Computed values

PET-MAD-S 1.6 (machine-learned potential) gives BeZn3Se3Te (R3m, No. 160) (remark: without LO-TO splitting) a highest phonon wavenumber at q = 0 (without LO–TO splitting) of 486 cm⁻¹. HSE06 predicts that Pb2Zn3Se3Te2 (R3m, No. 160) (remark: without LO-TO splitting) has a highest phonon wavenumber at q = 0 (without LO–TO splitting) of 200 cm⁻¹. SevenNet-l3i5 (machine-learned potential) gives GdTaSbO (P4/nmm) (remark: without LO-TO splitting) a highest phonon wavenumber at q = 0 (without LO–TO splitting) of 393 cm⁻¹. LDA predicts that Hf3Se2 (I4/mmm, No. 139) (remark: without LO-TO splitting) has a highest phonon wavenumber at q = 0 (without LO–TO splitting) of 203 cm⁻¹. PBEsol gives AgCuHfSe3 (Cmcm, No. 63) (remark: without LO-TO splitting) a highest phonon wavenumber at q = 0 (without LO–TO splitting) of 209 cm⁻¹. SevenNet-l3i5 (machine-learned potential) gives YTaO4 (Cmc2_1, No. 36) (remark: without LO-TO splitting) a highest phonon wavenumber at q = 0 (without LO–TO splitting) of 884 cm⁻¹. Experiment gives YTaO4 (C2/c) a highest zone-centre phonon of 825 cm⁻¹ (powder, Raman at room temperature). PBEsol predicts that NiAu2Sn2 (P-6m2) (remark: without LO-TO splitting) has a highest phonon wavenumber at q = 0 (without LO–TO splitting) of 195 cm⁻¹. PET-MAD-S 1.6 (machine-learned potential) gives MgZr2O5 (Cmcm) (remark: without LO-TO splitting) a highest phonon wavenumber at q = 0 (without LO–TO splitting) of 733 cm⁻¹. r2SCAN predicts that Cs4RbCuO2S (P4/mmm, No. 123) (remark: without LO-TO splitting) has a highest phonon wavenumber at q = 0 (without LO–TO splitting) of 624 cm⁻¹. Stillinger-Weber (force field) predicts that Cd2HgZn3S6 (P3m1, No. 156) (remark: without LO-TO splitting) has a highest phonon wavenumber at q = 0 (without LO–TO splitting) of 450 cm⁻¹. PET-OMAD-S (machine-learned potential) gives TiVC (Pmn21) (remark: without LO-TO splitting) a highest phonon wavenumber at q = 0 (without LO–TO splitting) of 702 cm⁻¹. PBEsol predicts that V3Ag4 (P6/mmm, No. 191) (remark: without LO-TO splitting) has a highest phonon wavenumber at q = 0 (without LO–TO splitting) of 274 cm⁻¹.